{"formula": "Ba3Au4Al4", "sg": "I-42m", "case": "neutral Al vacancy, 33-atom cell", "xc": "r²SCAN", "mean outward shift of the defect site's first shell of neighbours [Å]": 0.203, "largest shift of a host atom [Å]": 0.755}
{"formula": "MnPd₂Ga", "sg": "I4/mmm", "case": "neutral Mn_Pd center, 32 atoms/cell", "xc": "r²SCAN", "density of states within about 0.4 eV of the Fermi level [states/eV per atom]": 0.393, "spin polarisation near the Fermi level [%]": -17.33, "net spin moment of the cell [μB]": 37.87, "largest spin moment on one atom [μB]": 4.126}
{"formula": "η-Ti₃N₂", "sg": "R3̄m", "case": "O_N center, on 1 of 14 sublattice sites", "xc": "PBEsol", "density of states within about 0.4 eV of the Fermi level [states/eV per atom]": 0.535}
{"formula": "V₁₁Mo", "sg": "Immm", "case": "neutral v_V center (site 4 of 5), 24 atoms/cell", "xc": "HSE06", "density of states within about 0.4 eV of the Fermi level [states/eV per atom]": 1.077}
{"formula": "YBiO₂I₂", "case": "Br_I center (next to 1 Bi, 4 I, 4 O and 4 Y) in a sheet, on 1 of 8 sublattice sites", "xc": "HISS", "remark": "doubtful", "ionization potential [eV]": 7.1}
{"formula": "GeAs2Te4", "sg": "R-3m", "xc": "r²SCAN", "theoretical widest gap near the Fermi level [eV]": 0.259, "theoretical gap between filled and empty levels [eV]": 0.259}
{"formula": "YbPd2Si2", "sg": "I4/mmm", "case": "neutral Yb vacancy, 25-atom cell", "xc": "revTPSS", "density of states within about 0.4 eV of the Fermi level [states/eV per atom]": 0.520}
{"formula": "Cu2ZnSnS4", "sg": "I-4", "case": "Ca substituting for Zn, 1 in 4", "xc": "PBEsol", "substitution energy [eV]": -1.7}
{"formula": "MgIrZn", "sg": "I4mm", "case": "(110) slab, 17.8 Å thick film", "xc": "HSE06", "theoretical band gap [eV]": 0.0}
{"formula": "Ti₂MoSb", "sg": "P4/mmm", "case": "Zr_Ti center, on 1 of 16 sublattice sites", "xc": "HSE06", "density of states within about 0.4 eV of the Fermi level [states/eV per atom]": 0.503}
{"formula": "Ba₅Sr₅Mg₂", "sg": "C2/m", "case": "neutral V_Sr center (12-fold site), 36 atoms/cell", "xc": "HSE06", "density of states within about 0.4 eV of the Fermi level [states/eV per atom]": 1.163}
{"formula": "La₃Ag₂Ga₄", "sg": "C2/m", "case": "(010) slab, 9.2 Å thick film", "xc": "SOGGA", "density of states within about 0.2 eV of the Fermi level [states/eV per atom]": 0.843}
{"formula": "YPd₄Au₃", "sg": "Pmma", "xc": "r²SCAN", "lattice constant a [Å]": 9.312, "lattice constant b [Å]": 6.033, "lattice constant c [Å]": 4.871}
{"formula": "Sc2Ir3Ga", "sg": "P-3m1", "xc": "r²SCAN", "lattice constant a [Å]": 4.441, "lattice constant c [Å]": 10.90, "density [g/cm³]": 13.13, "mean distance to the nearest neighbour [Å]": 2.687, "shortest distance between two atoms [Å]": 2.668}
{"formula": "InBiO₄", "sg": "P2/c", "case": "neutral In_Bi center, relative to the pure elements, supercell of 24 atoms", "xc": "PBEsol+D3", "remark": "doubtful: it includes the strain energy of another functional's geometry", "formation energy [eV]": 1.1}
{"formula": "Nb4V2Mo3", "sg": "P-3m1", "xc": "HSE06", "remark": "doubtful: it includes the strain energy of another functional's geometry", "formation energy [eV/atom]": -0.1}
{"formula": "Hf₆CN", "sg": "P3̄1c", "xc": "LDA", "density of states within about 0.4 eV of the Fermi level [states/eV per atom]": 0.767}
{"formula": "CsKSeF₆", "sg": "P312", "case": "neutral Csᵢ center, 27 atoms/cell", "xc": "r²SCAN", "remark": "doubtful", "largest shift of a host atom [Å]": 0.677}
{"formula": "Zr₅TiN₆", "sg": "P3̄m1", "case": "neutral V_N center (site 2 of 3), 36 atoms/cell", "xc": "HISS", "density of states within about 0.4 eV of the Fermi level [states/eV per atom]": 0.302}
{"formula": "BaMgF₄", "sg": "Cmc2₁", "case": "Cu_Mg center, on 1 of 4 sublattice sites", "xc": "MS-PBEl", "remark": "doubtful: it includes the strain energy of another functional's geometry", "substitution energy [eV]": 5.9}
{"formula": "TiSnS₃Se", "sg": "Pm", "case": "two-dimensional (2D) nanosheet, 2-layer stack", "xc": "HISS", "remark": "doubtful: the step to a band edge, which was taken from another method's bands, may not hold here", "electron affinity [eV]": 5.5}
{"formula": "Zr2TaSe5Te", "sg": "P1", "case": "neutral Ta vacancy, 36-atom cell, from the pure elements", "xc": "MACE-MPA-0 (machine-learned potential)", "remark": "doubtful: it includes the strain energy of another functional's geometry", "formation energy [eV]": 3.5}
{"formula": "LiAuH₂", "sg": "R3̄m", "case": "(112̄0) slab, 7.8 Å thick film", "xc": "HSE06+BSE", "binding energy of the lowest direct exciton [eV]": 0.671, "energy of the lowest bright exciton [eV]": 1.520}
{"formula": "Hf₄Pd", "sg": "I4/mmm", "case": "(110) slab, 9.0 Å thick film", "xc": "BLYP", "density of states within about 0.2 eV of the Fermi level [states/eV per atom]": 1.086}
{"formula": "Sc₂Se₂Te", "sg": "Immm", "xc": "PBEsol", "theoretical band gap [eV]": 0.4}
{"formula": "Fe₅GaP", "sg": "P4/mmm", "case": "neutral Fe_P center, relative to the pure elements, supercell of 28 atoms", "xc": "r²SCAN", "formation energy [eV]": 2.1}
{"formula": "ScBiSe3", "sg": "P21/m", "case": "(010) surface, 7.9 Å film", "xc": "HSE06", "surface energy [J/m2]": 0.4}
{"formula": "BaMnS₂O₈", "sg": "P321", "case": "neutral Oᵢ center, 36 atoms/cell", "xc": "r²SCAN", "largest shift of a host atom [Å]": 0.934}
{"formula": "W3MoSe7Te", "sg": "Pm", "xc": "r²SCAN+D3(BJ)", "theoretical widest gap near the Fermi level [eV]": 0.998, "theoretical gap between filled and empty levels [eV]": 0.998}
{"formula": "ZrIrGe", "sg": "Pnma", "xc": "HSE06", "elastic Debye temperature [K]": 388.2, "lab value": "Debye temperature 374 K (polycrystal, calorimetric, T^3 term of low-temperature specific heat)"}
{"formula": "CaTi2O4-type MgAl₂O₄", "case": "C_O center (next to 3 Al), on 1 of 24 sublattice sites", "xc": "PBEsol+SOC", "net spin moment of the cell [μB]": 1.999, "largest spin moment on one atom [μB]": 0.726, "largest orbital moment on one atom, in size [μB]": 0.000}
{"formula": "Ca8Ga2Si", "sg": "C2/m", "xc": "PBEsol", "density of states within about 0.4 eV of the Fermi level [states/eV per atom]": 0.602}